| Compound | Space group | Case | Functional | Remark | Bulk modulus [GPa] | experimental value |
|---|---|---|---|---|---|---|
| Ga₅BAs₆ | No. 156 | - | PET-OMat-S (machine-learned potential) | - | 66 | - |
| Ta₂ReMoP₄ | No. 25 | - | PET-OMAD-S (machine-learned potential) | - | 217 | - |
| CsSnClI₂ | No. 47 | - | PBE | - | 16 | - |
| TiGe3C4 | P3m1 | - | GFN1-xTB (tight binding) | - | 158 | - |
| PtCu₂ | No. 225 | on the lattice of PtAl2 | MACE-MPA-0 (machine-learned potential) | - | 81 | - |
| FeCoPdCu | Pmmm | - | EAM (force field) | doubtful: it relaxed to a cell whose proportions differ from the given one's by over 8% | 145 | - |
| GaAs | No. 216 | on the lattice of GaP | PBE+D3(BJ) | - | 115 | unstrained GaAs (zincblende, F-43m): bulk modulus 75.4 GPa |
| monoclinic InSe | C2/m | - | PBE+D3(BJ) | - | 33 | bulk modulus 44 GPa (equation-of-state fit) |
| In4SeS3 | P3m1 | - | PET-OMat-S+D3(BJ) (machine-learned potential) | - | 30 | - |
| NdAuCd | No. 194 | - | MACE-MPA-0 (machine-learned potential) | - | 58 | - |
| MoSi3C4 | P3m1 | - | MACE-MPA-0 (machine-learned potential) | - | 187 | - |
| Na₂Cd₃S₄ | No. 215 | - | PBEsol | - | 42 | - |
| Y₃Sc₃InN₇ | No. 160 | - | PET-OMat-S (machine-learned potential) | - | 167 | - |
| Ta₂Nb₂TiC₅ | No. 8 | - | PET-OMAD-S (machine-learned potential) | - | 279 | - |
| ordered ZnS₀.₅Se₀.₅ | No. 115 | - | SevenNet-0 (machine-learned potential) | - | 64 | - |
| BN | No. 187 | - | rev-vdW-DF2 | - | 140 | BN (cubic, F-43m): bulk modulus 400 GPa |
| In2GaAlO6 | Cm | - | MACE-MPA-0 (machine-learned potential) | - | 145 | - |
| GaAl5N3P3 | Cm | - | MACE-MPA-0 (machine-learned potential) | - | 109 | - |
| LiScS₂ | No. 187 | - | PET-MAD-S 1.6 (machine-learned potential) | - | 63 | - |
| VCoSi | No. 216 | - | PBEsol | - | 209 | - |
| InGa₂Al₃P₆ | No. 6 | - | PBEsol | - | 82 | - |
| SrSnTi₂O₆ | No. 123 | - | PBEsol | - | 188 | - |
| Ba2TiSnO6 | Fm-3m | - | LDA | - | 178 | - |
| TaWCr₂P₄ | No. 38 | - | PET-OMat-S (machine-learned potential) | - | 198 | - |